## tetragonal Fe₂ErSi₂ in I4/mmm, No. 139, (001) biaxial strain, ε = +2%
rev-vdW-DF2+U results
calculated band gap: 0.00 eV

## monoclinic ZrInCsF₆ in C2, No. 5
DFT-HSE06 results
calculated band gap: 4.82 eV

## Li3PO4 in P-43m
DFT (LDA) results
calculated band gap: 5.38 eV
experiment: Li3PO4 (Pnma): optical gap 8.16 eV (single crystal, 293 K, optical absorption edge at K = 100 cm-1)

## La2PdCuGe2 in P-6m2, +2.4% uniaxial strain along [1-100]
DFT-HSE06 results
calculated band gap: 0.00 eV

## tetragonal Bi₂Pd₄Zr₃As₂ in I4̄2m, No. 121
HISS results
calculated band gap: 0.57 eV

## orthorhombic Cs₂GeP₂ in Ibam, No. 72
DFT-r2SCAN results
calculated band gap: 1.44 eV

## monoclinic WMoTi₄C₄ in Pm, No. 6, under biaxial strain of +1.5% in the (001) plane, other dimensions fixed
DFT-HSE06 results
calculated band gap: 0.00 eV

## trigonal PdPtTe₄ in P3̄m1, No. 164
DFT-HSE06 results
calculated band gap: 0.00 eV

## monoclinic Fe₃Co₂ in C2/m, No. 12, (001) biaxial strain, ε = +2.4%
DFT-HSE06 results
calculated band gap: 0.00 eV

## V2Co3 in Immm, at 12 GPa
DFT-HSE06 results
remark: doubtful: it relaxed to a cell whose proportions differ from the given one's by over 8%
calculated band gap: 0.00 eV

## monoclinic V₂Ti₂N₃ in C2/m, No. 12
DFT-r2SCAN results
calculated band gap: 0.00 eV

## tetragonal AlGaPSb in P4̄m2, No. 115, at 3 GPa
MN15 results
calculated band gap: 2.23 eV